Simulation summary

LaYGa₂Si₂ (P3̄m1) by rev-vdW-DF2 (remark: doubtful: it includes the strain energy of another functional's geometry) -> ΔEf -0.7 eV/atom
BaLa2ZnO5 (I4/mcm) by PBEsol -> volume 15 Å³ per atom; vs experiment: volume = 15.38 Å³/atom (diffraction)
ZnSe (Fm-3m) by WC -> near-Fermi-level density of states (DOS, window half-width ≈ 0.2 eV) 0.310 states/eV per atom, average band velocity magnitude at EF 4.438 10⁵ m/s
WRuRhPt (Pmmm), on the lattice of NbRuRhPt by HSE06 -> near-Fermi-level density of states (DOS, window half-width ≈ 0.2 eV) 0.529 states/eV per atom, average band velocity magnitude at EF 5.291 10⁵ m/s
scandium dioxide (P1̄), uniaxial strain ∥ [001]: +3% by r2SCAN+D3(BJ) -> volume 11 Å³ per atom
MgB₂SeS₃ (Cm), +2.25% (100) biaxial strain by PET-OMat-S+D3(BJ) (machine-learned potential) -> volume 18 Å³ per atom
tin(IV) oxide (P6₃22) by HSE06 -> theoretical density 3.376 g/cm³, average distance from each atom to its closest neighbor 1.919 Å, lattice parameter along the a axis 5.782 Å, unit cell dimension c 10.24 Å, mean separation ⟨d⟩ between tin and its 4 closest neighbors 1.924 Å; vs experiment: SnO2 (tetragonal, P42/mnm): density = 6.85 g/cm³ (298 K)
SrLa₂HfO₆ (R3) by PBEsol -> ε(0) 19
Ba2SrSc4O9 (R-3m) by B3PW91 -> computed Eg 5.3 eV
TlK₂InCl₄ (P2/m) by HSE06 -> ΔEf -1.5 eV/atom
Ca3As2P (P-62m), +0.75% uniaxial strain along [0001] by SevenNet-0 (machine-learned potential) -> energy difference ΔE with respect to the unstrained lattice 0.244 meV/atom, uniaxial stress (+ tensile, − compressive) 0.395 GPa
CaCu₂Se₂ (P3̄m1) by HSE06 -> computed smallest direct gap 1.833 eV, reciprocal of the direction-averaged inverse hole effective mass 0.332 m_e